{"formula": "tetragonal Ti₂PdZn", "sg": "P4/mmm, No. 123", "case": "(001)-plane biaxial strain: -2%", "xc": "PET-OMAD-S (machine-learned potential)", "remark": "without LO-TO splitting", "highest zone-center phonon [cm⁻¹]": 264}
{"formula": "rhombohedral CdZnSe₂", "sg": "R3m, No. 160", "xc": "Stillinger-Weber (force field)", "remark": "without LO-TO splitting", "highest zone-center phonon [cm⁻¹]": 318}
{"formula": "rhombohedral HfSi₄C₅", "sg": "R3m, No. 160", "xc": "PET-MAD-S 1.6 (machine-learned potential)", "remark": "without LO-TO splitting", "highest zone-center phonon [cm⁻¹]": 896}
{"formula": "trigonal Zn₂SSe", "sg": "P3m1, No. 156", "case": "at p = 3 GPa", "xc": "PBE", "remark": "without LO-TO splitting", "highest zone-center phonon [cm⁻¹]": 333}
{"formula": "ThO2", "sg": "Fm-3m", "case": "+1.8% shear strain between [001] and [110]", "xc": "PBEsol", "remark": "without LO-TO splitting", "highest zone-center phonon [cm⁻¹]": 452, "experiment": "ThO2 (Fm-3m): highest zone-centre phonon 466 cm⁻¹ (by Raman spectroscopy, on a single crystal)"}
{"formula": "Sb", "case": "ultrathin sheet", "xc": "PBEsol", "remark": "without LO-TO splitting", "highest zone-center phonon [cm⁻¹]": 207}
{"formula": "MoS₂", "case": "ultrathin sheet", "xc": "AM05", "remark": "without LO-TO splitting", "highest zone-center phonon [cm⁻¹]": 476}
{"formula": "CuAu-I ordered GaInAs₂", "case": "at p = 1.5 GPa", "xc": "MACE-MPA-0 (machine-learned potential)", "remark": "without LO-TO splitting", "highest zone-center phonon [cm⁻¹]": 237}
{"formula": "orthorhombic BaSrZr₂O₆", "sg": "Amm2, No. 38", "xc": "SevenNet-0+D3(BJ) (machine-learned potential)", "remark": "without LO-TO splitting", "highest zone-center phonon [cm⁻¹]": 758}
{"formula": "tetragonal Cs₂PbSnI₆", "sg": "P4/m, No. 83", "xc": "PET-OMAD-S (machine-learned potential)", "remark": "without LO-TO splitting", "highest zone-center phonon [cm⁻¹]": 109}
{"formula": "monoclinic AlCl₃", "sg": "C2/m, No. 12", "case": "at p = 2 GPa", "xc": "PBE+D3(BJ)", "remark": "without LO-TO splitting", "highest zone-center phonon [cm⁻¹]": 448}
{"formula": "hexagonal NiMoP₂", "sg": "P6₃/mmc, No. 194", "case": "uniaxial ε_[0001] = +2.4%, ε⊥ = 0", "xc": "PBE", "remark": "without LO-TO splitting", "highest zone-center phonon [cm⁻¹]": 369}
{"formula": "rhombohedral PbSnTe₂", "sg": "R-3m, No. 166", "xc": "PBE", "remark": "without LO-TO splitting", "highest zone-center phonon [cm⁻¹]": 106, "experiment": "Pb0.5Sn0.5Te (alloy, cubic rocksalt, Fm-3m): highest zone-centre phonon 41.13 cm⁻¹ (300 K, inelastic neutron scattering)"}
{"formula": "GaAl3O6", "sg": "R3", "case": "+1.5% biaxial strain in the (0001) plane", "xc": "r2SCAN", "remark": "without LO-TO splitting", "highest zone-center phonon [cm⁻¹]": 723}
{"formula": "CaF2-type PtAl₂", "xc": "PBE", "remark": "without LO-TO splitting", "highest zone-center phonon [cm⁻¹]": 283}
{"formula": "monoclinic HfGe₂SiO₈", "sg": "C2/m, No. 12", "xc": "SevenNet-0+D3(BJ) (machine-learned potential)", "remark": "without LO-TO splitting", "highest zone-center phonon [cm⁻¹]": 812}
{"formula": "rhombohedral MgPbPAs", "sg": "R3m, No. 160", "xc": "PET-MAD-S 1.6 (machine-learned potential)", "remark": "without LO-TO splitting", "highest zone-center phonon [cm⁻¹]": 316}
{"formula": "cubic BaZrO₃", "xc": "SevenNet-l3i5 (machine-learned potential)", "remark": "without LO-TO splitting", "highest zone-center phonon [cm⁻¹]": 472, "experiment": "highest zone-centre phonon 520 cm⁻¹ (cubic perovskite, ceramic, IR spectroscopy)"}
{"formula": "tetragonal GeSi₅", "sg": "I-4m2, No. 119", "case": "(110)-plane biaxial strain: -1%", "xc": "PBEsol", "remark": "without LO-TO splitting", "highest zone-center phonon [cm⁻¹]": 503}
{"formula": "cubic PtPdSi", "sg": "F-43m, No. 216", "case": "using the PtNiSi cell parameters", "xc": "r2SCAN", "remark": "without LO-TO splitting", "highest zone-center phonon [cm⁻¹]": 403}
{"formula": "tetragonal Pb₂CGe", "sg": "P-4m2, No. 115", "xc": "optB88-vdW", "remark": "without LO-TO splitting", "highest zone-center phonon [cm⁻¹]": 417}
{"formula": "tetragonal LiBeBi", "sg": "P4/nmm, No. 129", "xc": "PBE", "remark": "without LO-TO splitting", "highest zone-center phonon [cm⁻¹]": 450}
{"formula": "Hg2SSe", "sg": "P3m1", "case": "on the lattice of Cd2SSe", "xc": "PBEsol", "remark": "without LO-TO splitting", "highest zone-center phonon [cm⁻¹]": 255}
{"formula": "AlN", "case": "sheet, +0.8% biaxial strain in its plane", "xc": "PET-OMat-S (machine-learned potential)", "remark": "without LO-TO splitting", "highest zone-center phonon [cm⁻¹]": 828}